Simulation summary

Within HSE06, Li₂NbVSe₄ (space group P-6m2) is found to have an effective mass of electrons of 0.59 mₑ.

NiAl₃ (space group Pmmm) (-2.4% biaxial strain parallel to (010)) was studied in PBEsol+DMFT, where its largest persistent d-electron local moment in the paramagnet equals 0.050 μB, its largest instantaneous d-shell moment m_inst equals 0.973 μB and its effective mass enhancement equals 1.096.

Measurements on Cs2SiF6 (Fm-3m) find a volume of 19.52 Å³/atom (diffraction). Within LDA, Cs2SiF6 (space group Fm-3m) is found to have a mean atomic volume of 17.5 Å³/atom.

TiCoPtAl (space group Pmma) was studied in EAM (force field), where its GH equals 52.54 GPa, its VRH Young's modulus equals 142.5 GPa, its isotropic Poisson ratio (VRH) equals 0.356, its longitudinal sound speed in the polycrystalline material equals 5.027 km s⁻¹, its polycrystalline transverse sound velocity equals 2.376 km s⁻¹ and its Debye temperature (elastic) equals 325.2 K.